First-principles data

MnFePtAl$_{3}$ [I4/mmm] | PET-OMat-S (machine-learned potential) | Voigt–Reuss–Hill shear modulus: 50.67 GPa | Hill-averaged Young's modulus: 137.9 GPa | highest Γ-point phonon frequency of the simulation cell: 363.9 cm-1 | excess enthalpy over a mechanical mixture of P4/mmm Fe$_{2}$PtAl$_{3}$ and P4/mmm Mn$_{2}$PtAl$_{3}$: 17.03 meV per atom | Voigt-Reuss-Hill Poisson ratio ν$_{VRH}$: 0.361 | aggregate compressional wave velocity V$_{P}$: 5.306 km/s
HfTiNbPd [P4mm], (110) surface, 6.9 Å film | GGA-PBEsol | E$_{surf}$: 2.14 J/m2
La$_{7}$Pt$_{28}$Al$_{19}$Sn$_{2}$ [P1], far pair | r²SCAN-L | N(E) within ~0.4 eV of E$_{F}$: 0.305 states/eV per atom
W$_{2}$VSnS$_{8}$ [Cm], Cr-on-W substitution (Cr$_\text{W}$) (site 1 of 2), 1 in 4 | MACE-MPA-0 (machine-learned potential) (remark: doubtful: it includes the strain energy of another functional's geometry) | substitutional energy: 0.93 eV
ScFe4Si2 [P42/mnm] | PBEsol+DMFT | largest long-lived d-shell local moment in the paramagnetic state: 0.642 Bohr magnetons | largest instantaneous d-electron local moment: 1.847 Bohr magnetons | m*/m$_{band}$: 1.870
PdAl$_{4}$Si [I4$_{1}$/amd], (110) surface, 10.5 Å film | TM (remark: doubtful: it includes the strain energy of another functional's geometry) | E$_{surf}$: 1.31 J/m2
Ca3Ir4Sn4 [I-42m] | GGA-PBEsol | unit-cell edge length a: 7.975 angstrom | cell length c: 7.960 angstrom
SrPb$_{4}$Se$_{5}$ [Immm] | SCAN+rVV10 (remark: doubtful: it includes the strain energy of another functional's geometry) | ΔE$_{f}$: -0.91 eV/atom
Hf$_{6}$C$_{5}$ [R$\bar{3}$m] | GGA-PBEsol | unit-cell edge length a: 3.585 angstrom | cell length c: 41.97 angstrom
Na$_{2}$LiCa$_{6}$N$_{3}$Se$_{3}$ [C2/m] | r2SCAN meta-GGA | average electron effective mass: 0.46 m_e
MgPd$_{2}$Sb [Fm$\bar{3}$m], (110) surface, 11.4 Å film | DFT-LDA | N(E) within ~0.2 eV of E$_{F}$: 0.370 states/eV per atom
Zr$_{2}$PdZn$_{2}$ [P4/mbm], neutral Zr-on-Zn antisite defect (ZrZn), 30-atom cell | r2SCAN meta-GGA | mean outward NN displacement Δr around the defect: 0.102 angstrom | maximum host-atom displacement: 0.387 angstrom
LaRh$_{2}$ [P6$_{3}$/mmc], (10$\bar{1}$0) surface, 9.3 Å film | r2SCAN meta-GGA | mean nearest-neighbour distance: 2.780 angstrom | height difference between the highest and lowest nuclei in the film: 7.851 angstrom | shortest interatomic distance: 2.592 angstrom
Sr$_{2}$NbO$_{4}$ [I4/mmm], (100) surface, 10.0 Å film | HSEsol | N(E) within ~0.2 eV of E$_{F}$: 0.242 states/eV per atom
Y166 [No. 191] | r2SCAN meta-GGA | N(E) within ~0.4 eV of E$_{F}$: 0.647 states/eV per atom | spin polarisation near the Fermi level: -42.72 % | maximum local spin moment: 3.817 Bohr magnetons; vs experiment: ordered moment 2.15 μB (powder, for Mn, 2 K, neutron diffraction)
ScHfZn$_{2}$ [P4/mmm] | r2SCAN meta-GGA | N(E) within ~0.2 eV of E$_{F}$: 0.702 states/eV per atom | mean carrier speed at the Fermi energy: 3.149 10⁵ m/s
Ti$_{4}$FeNi, thin film exposing the (110) face, about 8 Å thick, with Cr for the outermost Fe | HSE06 hybrid DFT | electron work function: 4.31 eV
Hf$_{2}$ZnC [P2$_{1}$/m], neutral Zn vacancy (VZn), 32-atom cell, from the pure elements | MACE-MPA-0 (machine-learned potential) | energy of formation: 1.76 eV
Na$_{2}$TiTeO$_{6}$ [R$\bar{3}$], neutral Ti-on-Te antisite defect (TiTe), 40-atom cell, from the pure elements | BEEF-vdW (remark: doubtful) | energy of formation: -3.50 eV
ZrAgAl [P31m], neutral interstitial Ag (Ag$_\text{i}$), 27-atom cell, from the pure elements | r²SCAN+SOC (remark: doubtful: it includes the strain energy of another functional's geometry) | energy of formation: 2.24 eV
V$_{4}$AuC$_{3}$ [P6$_{3}$/mmc], Ga-on-Au substitution (Ga$_\text{Au}$), 16.7% Ga | GGA-PBEsol | N(E) within ~0.4 eV of E$_{F}$: 0.564 states/eV per atom
Li$_{2}$MgZrSe$_{4}$ [P2/m], neutral Zr-on-Mg antisite defect (ZrMg), 32-atom cell, from the pure elements | HSE06 hybrid DFT (remark: doubtful: it includes the strain energy of another functional's geometry) | energy of formation: -0.22 eV
MgHf5N6 [C2/m], (010) surface, 4.7 Å film | r2SCAN meta-GGA | electron work function: 3.62 eV
Ti2Ru4PtAl3 [Cm], Zn substituting for Al (next to 3 Al, 8 Ru and 3 Ti), 1 in 9 | GGA-PBEsol (remark: doubtful: it relaxed to a cell whose proportions differ from the given one's by over 8%) | substitutional energy: 1.65 eV
2H-TaSe2 [P63/mmc], Au substituting for Ta, 1 in 8 | HSE06+D3(BJ) (remark: doubtful: the cells may differ in a second way, such as a distortion that only some of them made, so their differences needn't come from the stated change) | N(E) within ~0.4 eV of E$_{F}$: 0.270 states/eV per atom
SrPdSb [P6$_{3}$/mmc], Ag-on-Pd substitution (AgPd), 1 in 12 | TM (remark: doubtful: it includes the strain energy of another functional's geometry) | substitutional energy: 0.52 eV
Pb5Se3Te2 [Immm], (010) surface, 12.5 Å film | r2SCAN meta-GGA | E$_{vac}$ − E$_{CBM}$: 3.42 eV
InAlPSb [R3m], (11$\bar{2}$0) surface, 6.3 Å film | r2SCAN meta-GGA | calculated direct gap E$_{g}$,dir: 0.574 eV
Sr$_{2}$LaCu$_{9}$ [C2/m], neutral La-on-Sr antisite defect (LaSr), 36-atom cell, from the pure elements | HSE06 hybrid DFT (remark: doubtful: it includes the strain energy of another functional's geometry) | energy of formation: -0.45 eV
In$_{7}$GaP$_{7}$Sb [Cm], neutral Sb-on-P antisite defect (SbP) (site 5 of 7), 32-atom cell | r2SCAN meta-GGA | mean outward NN displacement Δr around the defect: 0.168 angstrom | maximum host-atom displacement: 0.209 angstrom
zinc-blende FeN [F-43m] | vdW-DF3-opt2 | N(E) within ~0.4 eV of E$_{F}$: 0.700 states/eV per atom
Cd$_{6}$S$_{5}$Se [P2/m], Br-on-S substitution (BrS) (site 3 of 3), 1 in 10 | r2SCAN meta-GGA | substitutional energy: -0.11 eV